Simulation summary

With r2SCAN, we obtain for NaLaScNbO6 (R3) a static dielectric constant of 17.5.
With r²SCAN+rVV10, we obtain for Mn3Si (Pm-3m) (on the lattice of Mn3Ge) a calculated band gap of 0.00 eV. In the lab, unstrained Mn3Si (Fm-3m) shows a band gap of 0 eV (a metal, no gap).
With SevenNet-0 (machine-learned potential), we obtain for BaAg2SiSe4 (I222) (remark: without LO-TO splitting) a highest zone-center phonon of 368 cm⁻¹.
With OFR2, we obtain for YMgAl (Imma) (on the lattice of CaMgAl) a calculated band gap of 0.00 eV.
Calculations on Ti3Mn2Fe (P4/mmm) (-1.5% biaxial strain in the (001) plane) with PBEsol yield a lowest optical phonon at the zone centre (negative if imaginary) of 110.5 cm⁻¹.
With PBEsol, we obtain for ZnHg3W2O8 (P1) an electron effective mass of 1.12 electron masses.
Calculations on CsKH2I4 (I422) with HSE06 yield a density of 3.481 g/cm³, a mean distance to the nearest neighbour of 2.407 Å, a lattice constant a of 8.279 Å, a lattice constant c of 9.488 Å and a mean distance from the I site to its first shell of neighbours of 1.908 Å.
With LDA, we obtain for ZnTiF6 (Fm-3m) (+3% biaxial strain in the (001) plane, other dimensions held) a calculated smallest direct gap of 4.335 eV.
With r²SCAN+D3(BJ), we obtain for Li2CaI4 (Cmmm) an electron effective mass of 0.68 electron masses.
With WC, we obtain for Hf2Ti2N4SO (Amm2) a calculated band gap of 0.54 eV.
With r2SCAN, we obtain for GaAl4PAs4 (Imm2) (at 1.5 GPa) a longest distance from Ga to its first shell of neighbours of 2.440 Å and a change in volume of -1.835 %.
With HSE06, we obtain for zinc-blende SiGe (F-43m) (+3.6% biaxial strain in the (111) plane, other dimensions held) a calculated smallest direct gap of 1.588 eV, an energy relative to the unstrained cell of 35.52 meV/atom and a mean in-plane stress, positive in tension of 6.773 GPa.
Calculations on B5PAs2Sb2 (Imm2) with vdW-DF2 (remark: doubtful) yield an electron effective mass of 0.32 electron masses.
Calculations on Sr2NiO3 (Immm) with PBEsol yield a formation energy of -2.22 eV per atom.
With HISS, we obtain for Ga2Al2N3P (P3m1) (+0.8% uniaxial strain along [1-100]) a calculated band gap of 0.00 eV.
With SCAN+rVV10, we obtain for LiInSb (P-3m1) a formation energy of -0.37 eV per atom.
Calculations on Rb2NaAgTiSe4 (C222) (at 4 GPa) with rMS-RPBEl yield a volume of 28.5 Å³ per atom.
With MACE-MPA-0 (machine-learned potential), we obtain for Nb5Mo (Cmmm) (-3.6% uniaxial strain along [010], other dimensions held) a lowest optical phonon at the zone centre (negative if imaginary) of 135.2 cm⁻¹.
Calculations on Nb2MoZn (P4/mmm) with HSE06 yield a lowest optical phonon at the zone centre (negative if imaginary) of 137.3 cm⁻¹.
Calculations on CoNi7 (Fm-3m) with HSE06 yield a volume of 11.0 Å³ per atom.
With MACE-MPA-0 (machine-learned potential), we obtain for TiRu4Al3 (I4/mmm) a volume of 13.9 Å³ per atom.
Calculations on Hf2Pd3Ag (P4mm) (+1% uniaxial strain along [001], other dimensions held) with HSE06 yield a density of states within about 0.2 eV of the Fermi level of 0.279 states/eV per atom, an energy relative to the unstrained cell of 1.375 meV/atom and a uniaxial stress, positive in tension of 2.407 GPa.
Calculations on RbAu2PS4 (I222) (on the lattice of RbAu2PSe4) with r2SCAN yield a lowest optical phonon at the zone centre (negative if imaginary) of 20.42 cm⁻¹.
With MACE-MPA-0 (machine-learned potential), we obtain for Pb2Sb2O4BrCl (Amm2) a bulk modulus of 50 GPa.